Formula & Space group & System & Theory & Result & experimental value \\
\hline
B2 YIr & Pm-3m & - & rVV10 & atomic volume 20.7 Å³/atom & volume 19.65 Å³/atom (diffraction) \\
Zr3CN & R3c & - & DFT (PBEsol) & atomic volume 14.6 Å³/atom & - \\
Ge5SiN8 & Pm & +1.2% shear strain between [010] and [001] & CHGNet 0.3.0 (machine-learned potential) & total energy per atom referenced to zero strain 0.156 meV/atom; shear stress component 0.354 GPa & - \\
SnSeTe & P3m1 & - & PBE+D3(BJ) & density of states within about 0.2 eV of the Fermi energy 0.506 states/eV per atom; average Fermi velocity 7.201 10⁵ m/s & - \\
CsCl-type CsAu & Pm-3m & - & GLLB-SC & average electron effective mass 0.31 m₀ & - \\
Ba2SrTi3O9 (barium strontium titanium oxide) & P4/mmm & - & DFT (PBEsol) & enthalpy of formation -3.23 eV per atom & - \\
Co2SnPO7 & Cm & - & PBE+U & maximum spin magnetic moment on a single atom 2.940 μB & - \\
intermetallic FePtNi6 & Cmcm & - & DFT (PBE) & density of states within about 0.4 eV of the Fermi energy 1.124 states/eV per atom; spin polarization near EF -56.71 %; maximum spin magnetic moment on a single atom 2.854 μB & - \\
TlCaCl3 & Pm-3m & on the lattice of CsCaCl3 & DFT (LDA) & bulk modulus B 29 GPa & - \\
VWO5 (vanadium tungsten oxide) & I4mm & on the lattice of HfWO5 & DFT (PBEsol) & magnetic moment 0.13 Bohr magnetons per atom & - \\
W3MoS8 & Imm2 & -2% biaxial strain in the (010) plane & DFT (PBE) & calculated bandgap 0.91 eV & Mo0.25W0.75S2 (alloy, P63/mmc): optical gap 1.9 eV (1 layer, reflectance contrast at room temperature) \\
InAl2P3 (indium aluminum phosphide) & P3m1 & - & AM05 & atomic volume 22.2 Å³/atom & - \\